Calculated properties

CaPd3Ge [Imma], on the lattice of BaPd3Ge; HSE06; calculated band gap: 0.00 eV
thiourea (CH4N2S) [Pnma], under an applied pressure of 4 GPa; vdW-DF (remark: doubtful); hole mass (harmonic mean over directions): 1.078 m_e
SO2 [Aea2], under an applied pressure of 0.5 GPa; TM; electron effective mass: 2.73 m_e
BaLaAuTe3 [Cmcm]; r2SCAN (remark: doubtful: it includes the strain energy of another functional's geometry); formation energy: -1.53 eV/atom
Ni2Pt3Mn2 [Cm]; MACE-MPA-0 (machine-learned potential); bulk modulus: 179 GPa
Zn3Be2S4Te [R3m]; WC; calculated smallest direct gap: 1.287 eV
Hg2Zn2SSe3 [P3m1]; PBEsol; shear modulus (Hill average): 19.55 GPa; Young's modulus (Hill average): 52.79 GPa; elastic constant C11: 82.01 GPa; elastic constant C12: 46.80 GPa; elastic constant C13: 40.88 GPa; elastic constant C33: 110.0 GPa
Pt2Co [I4/mmm]; WC; magnetic moment: 0.89 μB/atom
Nb2Mg3O8 [C2/m]; TASK; electron effective mass: 2.87 m_e
AlGaWO6 [P-31c]; r2SCAN (remark: doubtful); electron effective mass: 1.83 m_e
Sc5As4Se [Immm]; SevenNet-l3i5 (machine-learned potential); formation energy: -1.45 eV/atom
TaRu3O8 [R-3]; MS0 (remark: doubtful: it includes the strain energy of another functional's geometry); formation energy: -1.48 eV/atom
Nb2SeS [Cm]; PBEsol; volume: 16.3 Å³/atom
Sr3MoSe6 [C2/m]; HSEsol (remark: doubtful: a missing or small moment may come from starting with too little spin, or none); calculated band gap: 0.00 eV
C4H8N2O3 [P2_1]; DSH; calculated band gap: 8.61 eV [lab value: optical gap = 4.95 eV (powder, 300 K, optical absorption onset)]
LiRu2Mn [R-3m], under an applied pressure of 6 GPa; TASK; magnetic moment: 0.00 μB/atom
Ba4Al6O12Te [I-43m]; MACE-MPA-0 (machine-learned potential); bulk modulus: 82 GPa
Rh8RuOs [P2/m], (100) plane strained biaxially by -2%; r2SCAN (remark: doubtful: the average over energy may be far from the value at the Fermi level itself, and can even change the other way); density of states within about 0.2 eV of the Fermi level: 1.097 states/eV per atom
Pb2Si11C [Imm2]; r2SCAN; density: 4.214 g/cm³; mean distance to the nearest neighbour: 2.330 Å; lattice constant a: 3.812 Å; lattice constant b: 3.871 Å; lattice constant c: 39.27 Å; mean distance from the Pb site to its 4 nearest neighbours: 2.602 Å
GaSBr [Amm2]; r²SCAN+D3(BJ); formation energy: -0.81 eV/atom
Ti5TeS3 [Cm]; r2SCAN; density of states within about 0.2 eV of the Fermi level: 0.733 states/eV per atom
NiSe2 [Pa-3]; HSE06; density of states within about 0.4 eV of the Fermi level: 0.308 states/eV per atom
BiLa6SbS6 [Cm]; r2SCAN; formation energy: -2.13 eV/atom
Au4TeSe5 [I4/m], with the lattice vectors of Ag4TeSe5; BEEF-vdW; reflectance at 589 nm: 67.81 %; refractive index at 589 nm: 2.561; extinction coefficient at 589 nm: 4.375; refractive index at 193 nm: 0.905; extinction coefficient at 193 nm: 1.136
Ge3ZnS4 [R-3m]; HSE06; formation energy: -0.25 eV/atom
TaNbS2Te2 [P3m1]; rev-vdW-DF2; volume: 22.9 Å³/atom
PtSnS2Te2 [Imm2], -1% axial strain in the [010] direction; r2SCAN; volume: 26.5 Å³/atom
IrCs2F6 [Fm-3m], (111) plane strained biaxially by +2%; r2SCAN; magnetic moment: 0.11 μB/atom
AgCrZr2 [P4/mmm], (001) plane strained biaxially by +2%; SevenNet-l3i5 (machine-learned potential); energy relative to the unstrained cell: 4.457 meV/atom; mean in-plane stress, positive in tension: 1.941 GPa
Al2WCo2 [I4/mmm]; PBEsol; density of states within about 0.2 eV of the Fermi level: 1.431 states/eV per atom; spin polarisation near the Fermi level: -63.71 %; largest spin moment on one atom: 0.748 μB
Cu7Rh [Fm-3m], (001) plane strained biaxially by +2%; HSE06; calculated band gap: 0.00 eV
AlIn3N3As [Pm], (100) plane strained biaxially by +1.2%; r2SCAN; volume: 17.2 Å³/atom